Computed values

r2SCAN run on Cu2CdGeS4 [Pc] finished: average volume per atom = 19.8 Å^3/atom; vs lab value: Cu2CdGeS4 (Pmn21): volume 19.85 Å³/atom (diffraction)
r2SCAN+rVV10 run on Er2CoGe6 [Amm2] finished: average volume per atom = 18.5 Å^3/atom
r2SCAN+rVV10 run on SrAu2 [Imma] finished: average volume per atom = 24.1 Å^3/atom; vs lab value: volume 24.15 Å³/atom (diffraction)
r2SCAN run on Ca3Ga3SbSi2O14 [P321] finished: average volume per atom = 12.3 Å^3/atom
r2SCAN run on Y2NiGa [P2_1/m] finished: average volume per atom = 22.1 Å^3/atom
r2SCAN run on DyTaC2 [R-3m] finished: average volume per atom = 13.1 Å^3/atom
r2SCAN run on Ti3Zn [P63/mmc] finished: average volume per atom = 16.2 Å^3/atom
r2SCAN run on RaCa2O3 [P-3m1] finished: average volume per atom = 16.6 Å^3/atom
r2SCAN run on La7Ag8ZrO16 [Cm] finished: average volume per atom = 18.8 Å^3/atom
r2SCAN run on Ti3FePd12 [P-6m2] finished: average volume per atom = 14.7 Å^3/atom
r2SCAN run on Cu2BeGeS4 [I-42m] finished: average volume per atom = 17.2 Å^3/atom
r2SCAN run on Fe8Al2Si [C2/m] finished: average volume per atom = 12.0 Å^3/atom
r2SCAN+rVV10 run on MgScAlO4 [C2/m] finished: average volume per atom = 10.7 Å^3/atom
r2SCAN run on CaAl4O7 [C2/c] finished: average volume per atom = 12.4 Å^3/atom; vs lab value: volume 12.43 Å³/atom (diffraction)
r2SCAN+rVV10 run on Ti5CuBi3 [P6_3/mcm] finished: average volume per atom = 18.5 Å^3/atom
r2SCAN+rVV10 run on TiSeBr [P2_1/m] finished: average volume per atom = 23.6 Å^3/atom
r2SCAN+rVV10 run on Ca4Al2Si2O11 [C2] finished: average volume per atom = 10.7 Å^3/atom
r2SCAN run on hydroxyl topaz (Al2SiO4(OH)2) [Pna2_1] finished: average volume per atom = 8.1 Å^3/atom
B3LYP run on La7LuAg8O16 [R-3m] finished: average volume per atom = 19.6 Å^3/atom
r2SCAN run on Hf5TaC4 [C2/m] finished: average volume per atom = 14.4 Å^3/atom
HSEsol run on Sr3Nb2O8 [R-3m] finished: average volume per atom = 15.2 Å^3/atom
r2SCAN run on TaMnPt2 [I4/mmm] finished: average volume per atom = 15.2 Å^3/atom
r2SCAN run on TlC4N4H2 [C2/c] finished: average volume per atom = 12.8 Å^3/atom; vs lab value: volume 12.35 Å³/atom (100 K, diffraction)
r2SCAN+rVV10 run on MgHf(BO3)2 [R-3] finished: average volume per atom = 9.7 Å^3/atom